DFT results

tetragonal ordered Ta2.5Nb2.5Si3 in I-4 by AM05 (remark: doubtful: it includes the strain energy of another functional's geometry) → energy of formation -0.73 eV/atom
cubic CaMoO6Sr2 in Fm-3m, at 8 GPa by DFT-HSE06 → calculated band gap 3.52 eV; vs experiment: CaMoO6Sr2 (P21/c) at ambient pressure: band gap 2.7 eV (powder, diffuse reflectance)
orthorhombic F4MoN2Si in Amm2 by PET-MAD-S 1.6+D3(BJ) (machine-learned potential) → energy of formation -2.06 eV/atom
rhombohedral Al5N6Sc in R32, in the GaAl5N6 lattice by DFT-PBE → mean distance to the nearest neighbour 1.893 Å, mean distance from the Sc site to its 5 nearest neighbours 2.100 Å
Cu2ScGaO4 in P-3m1 by MACE-MPA-0 (machine-learned potential) → volume 12.4 Å³/atom
monoclinic CEr2Fe17 in C2/m by DFT-PBE → lattice constant a 9.577 Å, lattice constant b 8.558 Å, lattice constant c 6.375 Å, β of the conventional cell 99.40 °
orthorhombic ordered Au2S0.5Se0.5 in Amm2 by DFT (LDA) (remark: doubtful: the gap is so narrow that the bands may be crossed or inverted) → calculated band gap 0.05 eV
B2 VRu in Pm-3m by DFT-r2SCAN → density of states within about 0.2 eV of the Fermi level 1.504 states/eV per atom, mean Fermi velocity 3.210 10⁵ m/s
orthorhombic MoSi8V2W in Cmm2 by DFT-PBEsol → volume 13.0 Å³/atom
rhombohedral B2O6ScY in R-3, +1% (0001) biaxial strain by DFT-r2SCAN → hole mass (harmonic mean over directions) 1.714 m_e, energy relative to the unstrained cell 1.726 meV/atom, mean in-plane stress, positive in tension 2.995 GPa
TaWCo6 in P-6m2 by DFT-PBE → density of states within about 0.2 eV of the Fermi level 0.847 states/eV per atom, spin polarisation near the Fermi level 9.72 %, largest spin moment on one atom 0.386 μB
trigonal C8PbSi7 in P3m1 by MACE-MPA-0 (machine-learned potential) → bulk modulus 213 GPa
tetragonal FeMn3Ni12 in P4/mmm, +4.5% (001) biaxial strain by DFT (LDA) → lattice constant a 3.610 Å, lattice constant c 13.07 Å, density 9.018 g/cm³, mean distance to the nearest neighbour 2.429 Å, shortest distance from Mn to its first shell of neighbours 2.431 Å, longest distance from Mn to its first shell of neighbours 2.552 Å
tetragonal Si2Sn in I-4m2, -1.6% (110) biaxial strain by DFT (LDA) (remark: without LO-TO splitting) → top optical phonon 453 cm-1
tetragonal NiTiZn2 in P4/mmm by SevenNet-0 (machine-learned potential) (remark: doubtful: it relaxed to a cell whose proportions differ from the given one's by over 8%) → volume 13.7 Å³/atom
Cd5MnSe2Te4 in Cm by DFT (LDA) → largest spin moment on one atom 4.074 μB
tetragonal AsBiCu4Li2O8 in P4mm, in the Li2Pd4BiAsO8 lattice by PW91 (remark: doubtful) → density of states within about 0.4 eV of the Fermi level 0.366 states/eV per atom
trigonal MoS2Se2W in P3m1, uniaxial [11-20] strain of +2% by GFN1-xTB (tight binding) → volume 18.4 Å³/atom
TaSi2 in Fm-3m by DFT-PBEsol (remark: doubtful) → density of states within about 0.2 eV of the Fermi level 0.804 states/eV per atom, mean Fermi velocity 5.359 10⁵ m/s
hexagonal ReTaTe4 in P-6m2 by rev-vdW-DF2 → density of states within about 0.2 eV of the Fermi level 0.809 states/eV per atom
tetragonal ordered Ta0.6Nb0.4Ru in P4/mmm, -1% (110) biaxial strain by DFT-PBEsol → volume 15.4 Å³/atom
tetragonal Ba2O6PbZr in P4/mmm by PW91 → calculated smallest direct gap 0.740 eV
CsSr2AsI2 in P-6m2 by HSE06@PBE → calculated band gap 1.28 eV
tetragonal AlGaLa2O6 in P4/mmm by DFT-PBE → mean electron mass 0.57 m_e
rhombohedral yttrium monoaluminate in R-3c by DFT (LDA) → volume 9.8 Å³/atom; vs experiment: YAlO3 (P63/mmc): volume 12.34 Å³/atom (diffraction)
half-Heusler BiCoHf by GW (G0W0@PBE) → calculated smallest direct gap 1.708 eV
trigonal ReSSe3Ti in P3m1 by PBE+D3(BJ) → volume 19.7 Å³/atom
orthorhombic FeHf2NaO6 in Amm2 by CHGNet 0.3.0 (machine-learned potential) (remark: not the ground state) → bulk modulus 133 GPa
SnSiO4 in Cmmm, +0.8% biaxial strain in the (001) plane by PET-OMAD-S (machine-learned potential) (remark: without LO-TO splitting) → top optical phonon 806 cm-1
Sn3Ge5 in Pm, -0.5% biaxial strain in the (001) plane by DFT-r2SCAN → lattice constant a 7.351 Å, lattice constant b 4.233 Å, lattice constant c 7.437 Å, density 5.471 g/cm³, mean distance to the nearest neighbour 2.556 Å, shortest distance from Sn to its first shell of neighbours 2.594 Å
tetragonal ordered Ge0.125Si0.875 in P-4m2 by GW (G0W0@PBE) → calculated smallest direct gap 1.128 eV
rhombohedral Mg6O7Zn in R-3m, uniaxial [0001] strain of +1.6% by DFT-PBE → volume 9.8 Å³/atom